First-principles data

DFT (PBEsol) predicts that La<sub>3</sub>As<sub>2</sub>O [Immm, no. 71] has an incompressibility of 82 GPa.
DFT (PBEsol) predicts that strontium titanate [R-3c, no. 167] has a cell volume per atom of 12 Å^3/atom. In experiments on SrTiO3 (Pm-3m), the volume is 11.85 Å³/atom (diffraction).
PET-OMat-S (machine-learned potential) predicts that Cs<sub>2</sub>SnCd<sub>2</sub>Te<sub>4</sub> [C2/m, no. 12] has a lowest ω<sub>opt</sub>(Γ) (< 0 if imaginary) of 23.74 cm⁻¹.
MACE-MPA-0 (machine-learned potential) predicts that SrZnSi [P6<sub>3</sub>/mmc, no. 194] has a cell volume per atom of 24 Å^3/atom.
HSE12 gives In<sub>4</sub>PN<sub>2</sub>Sb [P-4m2, no. 115] a lowest ω<sub>opt</sub>(Γ) (< 0 if imaginary) of 38.19 cm⁻¹.
HSE06 hybrid DFT gives GaAl<sub>2</sub>P<sub>3</sub> [P3m1, no. 156] (ε<sub>biax</sub> = -3.6% in the (0001) plane) a calculated E<sub>g</sub>^dir of 3.317 eV.
r2SCAN meta-GGA predicts that Al<sub>2</sub>B<sub>2</sub>P<sub>3</sub>As [P3m1, no. 156] ([0001]–[11-20] shear strain: +1.5%) has a strain-induced change in total energy of 0.577 meV/atom and a τ<sub>shear</sub> of 0.746 GPa.
DFT (PBEsol) gives Be<sub>2</sub>Zn<sub>3</sub>Se<sub>4</sub>Te [Imm2, no. 44] an incompressibility of 67 GPa.
GFN1-xTB (tight binding) predicts that ordered In<sub>0.25</sub>Al<sub>0.75</sub>P [P-4m2, no. 115] (under 1 GPa) has a cell volume per atom of 22 Å^3/atom.
M05 predicts that Mg<sub>2</sub>ZrS<sub>4</sub> [C2/m, no. 12] has a calculated bandgap of 3.1 eV.
r2SCAN meta-GGA predicts that Hf4PtPd [P4/mmm] (+2.4% uniaxial strain along [001], other dimensions held) has an average nearest-neighbour interatomic distance of 2.894 Å, a shortest Pd–neighbor distance in the first coordination shell of 2.905 Å and a maximum first-shell bond length around palladium of 2.905 Å.
DFT (PBEsol) gives SrIr<sub>2</sub>As<sub>2</sub> [I4/mmm, no. 139] a cell volume per atom of 20 Å^3/atom.
mTASK predicts that Cs<sub>5</sub>F<sub>4</sub>Br [C2/m, no. 12] has a calculated E<sub>g</sub>^dir of 8.324 eV.
r2SCAN+rVV10 gives Pd<sub>4</sub>Si [Cmmm, no. 65] a density of electronic states g(E) within roughly 0.2 eV on either side of the Fermi level of 0.377 states/eV per atom.
PET-OMAD-S (machine-learned potential) gives VHfTaC3 [Imm2] (remark: without LO-TO splitting) a highest Γ-point phonon frequency of 711 cm⁻¹.
PBEsol+DMFT gives NbRu<sub>2</sub>Mn [Fm-3m, no. 225] a maximum long-time d-shell magnetic moment in the paramagnetic phase of 3.725 Bohr magnetons and a maximum short-time (τ = 0) d-shell moment of 3.870 Bohr magnetons.